Simulation summary

We ran PET-MAD-S 1.6 (machine-learned potential) on HfVN2 (space group No. 174) and found that its shear modulus (Hill average) is 179.4 GPa, its Young's modulus (Hill average) is 440.4 GPa, its elastic constant C11 is 522.9 GPa, its elastic constant C12 is 135.6 GPa, its elastic constant C13 is 97.66 GPa and its elastic constant C33 is 731.4 GPa.
When MgAuP (space group No. 129) is calculated with DFT (r2SCAN), the volume is 17.8 Å³ per atom.
We ran HSEsol on Al4PAs3 (space group No. 38) and found that its calculated band gap is 1.89 eV.
We ran DFT (PBEsol) on Ga4B2N4AsP (space group No. 8) and found that its formation energy is -0.40 eV per atom.
We ran optB86b-vdW on HfZnIn2 (space group P4/mmm) and found that its density of states within about 0.2 eV of the Fermi level is 0.347 states/eV per atom.
We ran DFT (r2SCAN) on Zr2Cu4Si3Ge (space group Amm2) and found that its volume is 14.5 Å³ per atom.
We ran DFT (PBEsol) on In6GaAlP8 (space group No. 160) and found that its transverse speed of sound in a polycrystal is 2.803 km/s and its elastic Debye temperature is 322.3 K.
We ran PBEsol0 on SrCaSn (space group No. 216) (remark: without LO-TO splitting) and found that its highest zone-center phonon frequency is 154 cm⁻¹.
We ran vdW-DF-cx on MnCo2Ga3 (space group P4/mmm) and found that its net magnetic moment is 0.39 μB per atom.
When face-centered tetragonal In (-2% uniaxial strain along [001]) is calculated with DFT (r2SCAN), the density of states within about 0.2 eV of the Fermi level is 0.421 states/eV per atom, the mean Fermi velocity is 15.68 10⁵ m/s, the Drude plasma energy (mean over directions) is 10.76 eV, the Drude plasma energy (in the basal plane) is 10.65 eV, the Drude plasma energy (along c) is 10.98 eV and the resistivity times mean free path, ρλ (mean over directions) is 7.014 10⁻¹⁶ Ω m². Experimentally, unstrained In (I4/mmm) has a plasma energy of 10.9 eV (unrestricted Drude plus two-Lorentz fit).
We ran hybrid DFT (HSE06) on Mn2CdSi (space group No. 123) and found that its net magnetic moment is 2.06 μB per atom.
We ran DFT (PBEsol) on Tl2HSeBr (space group No. 11) (+2.4% biaxial strain in the (001) plane, other dimensions held) (remark: without LO-TO splitting) and found that its highest zone-center phonon frequency is 2225 cm⁻¹.
We ran DFT (LDA) on Sr2Hf3O8 (space group No. 12) (at 4.5 GPa) and found that its calculated band gap is 4.22 eV.
When BiSeBr (space group P63mc) (+2.25% biaxial strain in the (0001) plane) is calculated with DFT (LDA), the lowest optical phonon at the zone centre (negative if imaginary) is 23.14 cm⁻¹.
We ran WC on YNiZn4 (space group No. 187) and found that its density of states within about 0.2 eV of the Fermi level is 0.558 states/eV per atom.
When CdZnPb2Sb4 (space group No. 82) is calculated with optB88-vdW, the density of states within about 0.2 eV of the Fermi level is 0.144 states/eV per atom.